Computed values

Crystal & Symmetry & System & Functional & Result & experiment \\
\hline
vacancy-ordered double perovskite rubidium hexabromotellurate & Fm$\bar{3}$m, cubic & - & GGA-PBEsol & Poisson's ratio (Hill average) 0.283; longitudinal speed of sound in a polycrystal 2.264 km/s; transverse speed of sound in a polycrystal 1.245 km/s; elastic Debye temperature 127.3 K & - \\
zinc-blende ZnS & F-43m & at 5 GPa & GGA-PBEsol & Poisson's ratio (Hill average) 0.349; longitudinal speed of sound in a polycrystal 5.722 km/s; transverse speed of sound in a polycrystal 2.756 km/s; elastic Debye temperature 350.7 K & ZnS (F-43m) at ambient pressure: longitudinal speed of sound = 5.398 km/s (295 K, Voigt-Reuss-Hill average of measured elastic constants), transverse speed of sound = 2.78 km/s (from the shear modulus and density), Debye temperature = 339 K (calorimetric, low-temperature heat capacity); ZnS (sphalerite, F-43m) at ambient pressure: Poisson's ratio = 0.29 (CVD material) \\
BSb (boron antimonide) & F$\bar{4}$3m, cubic & - & GGA-PBEsol & Poisson's ratio (Hill average) 0.182; Vickers hardness (empirical estimate) 12.96 GPa; longitudinal speed of sound in a polycrystal 5.995 km/s; transverse speed of sound in a polycrystal 3.738 km/s; elastic Debye temperature 468.6 K & - \\
NaCl-type lithium bromide & - & - & GGA-PBEsol & Poisson's ratio (Hill average) 0.230; longitudinal speed of sound in a polycrystal 3.861 km/s; transverse speed of sound in a polycrystal 2.287 km/s; elastic Debye temperature 278.8 K & Poisson's ratio = 0.255 (NaCl structure, polycrystal, 298 K, Voigt-Reuss-Hill average of single-crystal constants, from single-crystal elastic constants), longitudinal speed of sound = 3.62 km/s (298 K), transverse speed of sound = 2.072 km/s (NaCl structure, polycrystal, derived from elastic constants and density, VRH average), Debye temperature = 340 K (from measurements near half the Debye temperature) \\
rock-salt ScN & Fm-3m & - & GGA-PBE & Poisson's ratio (Hill average) 0.188; longitudinal speed of sound in a polycrystal 9.835 km/s; transverse speed of sound in a polycrystal 6.094 km/s; elastic Debye temperature 887.6 K & Debye temperature = 721 K \\
antiperovskite La$_3$AlN & - & on the lattice of La3InN & r²SCAN & Poisson's ratio (Hill average) 0.221; longitudinal speed of sound in a polycrystal 4.650 km/s; transverse speed of sound in a polycrystal 2.782 km/s; elastic Debye temperature 305.0 K & - \\
C15 ScAl$_2$ & - & - & GGA-PBEsol & Poisson's ratio (Hill average) 0.183; longitudinal speed of sound in a polycrystal 7.899 km/s; transverse speed of sound in a polycrystal 4.921 km/s; elastic Debye temperature 618.4 K & - \\
Sr (strontium) & Fm$\bar{3}$m, cubic & - & PET-OMAD-S (machine-learned potential) & Poisson's ratio (Hill average) 0.267 & Poisson's ratio = 0.28 (fcc, polycrystal) \\
B2 cesium chloride & - & - & LDA & Poisson's ratio (Hill average) 0.261; longitudinal speed of sound in a polycrystal 3.147 km/s; transverse speed of sound in a polycrystal 1.791 km/s; elastic Debye temperature 187.8 K & Poisson's ratio = 0.27 (cubic, polycrystal, 293 K), longitudinal speed of sound = 2.809 km/s (CsCl type, 298 K, Hill average from single-crystal constants, ultrasonic pulse), transverse speed of sound = 1.576 km/s (CsCl type, 293 K, Hill average from single-crystal constants, ultrasonic pulse), Debye temperature = 175 K (from measurements near half the Debye temperature) \\
cubic Laves phase LaAl2 & Fd-3m & - & GGA-PBEsol & Poisson's ratio (Hill average) 0.226; longitudinal speed of sound in a polycrystal 5.259 km/s; transverse speed of sound in a polycrystal 3.129 km/s; elastic Debye temperature 369.0 K & Debye temperature = 352 K (calorimetric, low-temperature heat capacity) \\
antifluorite lithium telluride & - & - & GGA-PBEsol & Poisson's ratio (Hill average) 0.219; longitudinal speed of sound in a polycrystal 3.863 km/s; transverse speed of sound in a polycrystal 2.317 km/s; elastic Debye temperature 270.9 K & - \\
A15 V$_3$Sn & - & - & GGA-PBEsol & Poisson's ratio (Hill average) 0.469 & - \\